formula	symmetry	case	theory	remark	result	experiment
zinc orthovanadate	Cmce, no. 64	substitutional Fe on the Zn site (site 1 of 2), substituted fraction x = 1/6	HSE06 hybrid DFT	-	calculated widest DOS gap near the Fermi level E_F 2.567 eV; calculated energy separation between the highest filled and lowest empty states 2.567 eV; net spin magnetisation per cell 4 μB; largest atomic spin magnetic moment 3.554 μB	undoped Zn3V2O8 (Cmce): band gap 2.96 eV (powder, UV-vis absorption edge with integrating sphere)
wurtz-kesterite FeAg2SiS4	-	substitutional In on the Si site, substituted fraction x = 1/4	PBE0	-	calculated energy separation between the highest filled and lowest empty states 2.204 eV; net spin magnetisation per cell 17 μB; largest atomic spin magnetic moment 3.872 μB	-
TbHO2	P21/m, no. 11	(010) face, 3.6 Å slab	GAM	-	largest atomic spin magnetic moment 5.704 μB	-
V3Cr5 intermetallic	Im-3m, no. 229	substitutional Ni on the Cr site (next to 8 Cr), substituted fraction x = 1/20	r2SCAN meta-GGA	-	lattice parameter along the a axis 5.752 Å; mean distance between the dopant and its 8 nearest neighbours 2.520 Å; lattice volume change on a per-atom basis -0.176 %	-
barium strontium calcium selenide BaSr2CaSe4	P2/m, no. 10	substitutional Te on the Se site (next to 2 Ba, 1 Ca and 3 Sr), substituted fraction x = 1/16	DFT-LDA	doubtful: it includes the strain energy of another functional's geometry	substitutional energy 0.91 eV	-
Hg3CdS2Te2	Amm2, no. 38	neutral vacant Te site (next to 4 Hg), 32-atom host supercell, chemical potentials taken from the elemental phases	r2SCAN meta-GGA	-	E_form 1.37 eV	-
Pd3AuBi6Sb2	R-3	(0001) surface, 7.9 Å film	MS-B86bl	doubtful: it includes the strain energy of another functional's geometry	surface energy 0.35 J/m2	-
InBi2SbTe6	-	(010) surface slab, thickness ≈ 10 Å, indices referred to the ordered cell, V substituted for the outermost Sb	HISS	-	calculated electronic band gap 0.00 eV	-